Calculated properties

We ran optPBE-vdW on NbVAu2 (#123) (under biaxial strain of -0.75% in the (110) plane) and found that its electronic DOS in a window of about ±0.2 eV centered on the Fermi energy is 1.181 states/eV per atom and its avg. Fermi velocity vF is 3.230 10⁵ m/s.
When In2Sb (P63/mmc) (on the lattice of In2Bi) is calculated with PBEsol (remark: doubtful), the electronic DOS in a window of about ±0.2 eV centered on the Fermi energy is 0.379 states/eV per atom.
When Ti2Zn3Ga (Pmm2) is calculated with BLYP, the electronic DOS in a window of about ±0.2 eV centered on the Fermi energy is 0.684 states/eV per atom.
We ran r2SCAN+D3(BJ) on CuIn (P63/mmc) (-1.5% uniaxial strain along [1-100]) and found that its electronic DOS in a window of about ±0.2 eV centered on the Fermi energy is 0.418 states/eV per atom, its avg. Fermi velocity vF is 10.51 10⁵ m/s, its strain energy is 0.778 meV atom⁻¹ and its uniaxial normal stress (compression negative) is -0.723 GPa.
When HfPt5Al (#123) is calculated with PBEsol, the electronic DOS in a window of about ±0.2 eV centered on the Fermi energy is 0.340 states/eV per atom, the Voigt–Reuss–Hill shear modulus is 98.99 GPa, the polycrystalline Young's modulus (Hill) is 258.1 GPa, the C11 is 333.7 GPa, the C12 is 177.2 GPa and the C13 is 164.2 GPa.
We ran r2SCAN on InGaPSb (#160) (ε_[0001] = +3.6%, uniaxial) and found that its electronic DOS in a window of about ±0.2 eV centered on the Fermi energy is 0.074 states/eV per atom, its strain energy is 11.29 meV atom⁻¹ and its uniaxial normal stress (compression negative) is 3.618 GPa.
We ran TM on VIr2Zn (#123) (under 4 GPa pressure) and found that its electronic DOS in a window of about ±0.2 eV centered on the Fermi energy is 0.740 states/eV per atom and its avg. Fermi velocity vF is 5.019 10⁵ m/s.
We ran OFR2 on ZrTi2N (#65) and found that its electronic DOS in a window of about ±0.2 eV centered on the Fermi energy is 0.446 states/eV per atom and its avg. Fermi velocity vF is 3.600 10⁵ m/s.
When Y2ZnAl (P4/mmm) is calculated with r2SCAN, the electronic DOS in a window of about ±0.2 eV centered on the Fermi energy is 0.536 states/eV per atom, the avg. Fermi velocity vF is 3.910 10⁵ m/s, the orientationally averaged unscreened plasma frequency is 3.574 eV, the ħω_p,ab is 3.686 eV, the bare c-axis plasma frequency ωp,c is 3.338 eV and the bulk resistivity × MFP, directional mean is 19.63 10⁻¹⁶ Ω m².
When Ta2W3Mo4 (#164) is calculated with PBEsol (remark: doubtful), the electronic DOS in a window of about ±0.2 eV centered on the Fermi energy is 0.425 states/eV per atom.
When YMoGe (#129) (cell parameters taken from YTaGe) is calculated with WC, the electronic DOS in a window of about ±0.2 eV centered on the Fermi energy is 0.975 states/eV per atom, the spin polarization near EF is -11.24 % and the maximum local spin moment is 0.038 μB.
We ran HSEsol+SOC on La3In2 (#71) (under biaxial strain of -1.2% in the (010) plane) and found that its electronic DOS in a window of about ±0.2 eV centered on the Fermi energy is 0.595 states/eV per atom, its strain energy is 2.326 meV atom⁻¹ and its half-trace of the in-plane stress tensor (compression negative) is -1.026 GPa.
We ran LAK on InGa2Sn (Fm-3m) (remark: doubtful) and found that its electronic DOS in a window of about ±0.2 eV centered on the Fermi energy is 0.384 states/eV per atom.
When LuCo2B2 (Fddd) is calculated with HSE06, the electronic DOS in a window of about ±0.2 eV centered on the Fermi energy is 0.282 states/eV per atom.
We ran SCAN on SrNiAuCd (#160) (cell parameters taken from SrNiAuZn) and found that its electronic DOS in a window of about ±0.2 eV centered on the Fermi energy is 0.376 states/eV per atom and its avg. Fermi velocity vF is 5.708 10⁵ m/s.
We ran vdW-DF-cx on CaIr2SiGe (I4mm) and found that its electronic DOS in a window of about ±0.2 eV centered on the Fermi energy is 0.280 states/eV per atom.
When Zr2CuZn6 (#191) is calculated with rev-vdW-DF2, the electronic DOS in a window of about ±0.2 eV centered on the Fermi energy is 0.450 states/eV per atom.
We ran r2SCAN on TaNb3VN5 (#156) and found that its electronic DOS in a window of about ±0.2 eV centered on the Fermi energy is 0.083 states/eV per atom.
We ran SOGGA on AgCuC2 (#12) (cell parameters taken from AgCuO2) and found that its electronic DOS in a window of about ±0.2 eV centered on the Fermi energy is 0.241 states/eV per atom, its avg. Fermi velocity vF is 3.452 10⁵ m/s, its orientationally averaged unscreened plasma frequency is 2.881 eV and its bulk resistivity × MFP, directional mean is 25.98 10⁻¹⁶ Ω m².
We ran PBEsol on Li5Pt (P4/mmm) and found that its electronic DOS in a window of about ±0.2 eV centered on the Fermi energy is 0.355 states/eV per atom.
We ran v2-sregTM on PtTe2 (P-3m1) (-2.4% biaxial strain in the (0001) plane, other dimensions held) and found that its electronic DOS in a window of about ±0.2 eV centered on the Fermi energy is 0.410 states/eV per atom and its avg. Fermi velocity vF is 5.264 10⁵ m/s.
When SrAgGaGe2 (I-4m2) is calculated with PBEsol, the electronic DOS in a window of about ±0.2 eV centered on the Fermi energy is 0.287 states/eV per atom, the orientationally averaged unscreened plasma frequency is 3.298 eV, the ħω_p,ab is 3.292 eV, the bare c-axis plasma frequency ωp,c is 3.311 eV, the bulk resistivity × MFP, directional mean is 30.35 10⁻¹⁶ Ω m² and the basal-plane resistivity scaling figure of merit (ρ0λ) is 30.98 10⁻¹⁶ Ω m².
We ran BLYP on FeAgNi (#107) and found that its electronic DOS in a window of about ±0.2 eV centered on the Fermi energy is 0.961 states/eV per atom, its avg. Fermi velocity vF is 3.076 10⁵ m/s, its spin polarization near EF is -68.85 % and its maximum local spin moment is 2.669 μB.
When TaNbPt (#69) (cell parameters taken from TaNbCo) is calculated with HSE12s+SOC, the electronic DOS in a window of about ±0.2 eV centered on the Fermi energy is 0.639 states/eV per atom.
We ran PBEsol on Cu2HfP2 (#164) and found that its electronic DOS in a window of about ±0.2 eV centered on the Fermi energy is 0.130 states/eV per atom.
When Cu2CdSnSe2Te2 (#42) is calculated with r2SCAN, the electronic DOS in a window of about ±0.2 eV centered on the Fermi energy is 0.041 states/eV per atom.
We ran r2SCAN+SOC on Zr2P2O (#12) (under biaxial strain of -1% in the (100) plane) and found that its electronic DOS in a window of about ±0.2 eV centered on the Fermi energy is 0.148 states/eV per atom, its strain energy is 2.687 meV atom⁻¹ and its half-trace of the in-plane stress tensor (compression negative) is -2.314 GPa.
Experimentally, unstrained NiSi2 (Fm-3m) has a plasma energy of 4.6 eV (Drude fit to optical constants). We ran r2SCAN+rVV10 on nickel disilicide (#225) (under biaxial strain of -2.25% in the (110) plane) and found that its electronic DOS in a window of about ±0.2 eV centered on the Fermi energy is 0.268 states/eV per atom, its avg. Fermi velocity vF is 6.387 10⁵ m/s, its orientationally averaged unscreened plasma frequency is 5.412 eV, its bulk resistivity × MFP, directional mean is 13.59 10⁻¹⁶ Ω m², its strain energy is 12.51 meV atom⁻¹ and its half-trace of the in-plane stress tensor (compression negative) is -6.550 GPa.
We ran HISS on CoAl4 (#166) and found that its electronic DOS in a window of about ±0.2 eV centered on the Fermi energy is 0.256 states/eV per atom, its spin polarization near EF is -7.25 % and its maximum local spin moment is 1.742 μB.
When Re3S5Se (P3m1) is calculated with r2SCAN+D3(BJ), the electronic DOS in a window of about ±0.2 eV centered on the Fermi energy is 0.917 states/eV per atom.
We ran HISS+SOC on LaIr2Ga2 (#139) and found that its electronic DOS in a window of about ±0.2 eV centered on the Fermi energy is 0.355 states/eV per atom.
When Au3Sn (#59) is calculated with r2SCAN, the electronic DOS in a window of about ±0.2 eV centered on the Fermi energy is 0.233 states/eV per atom.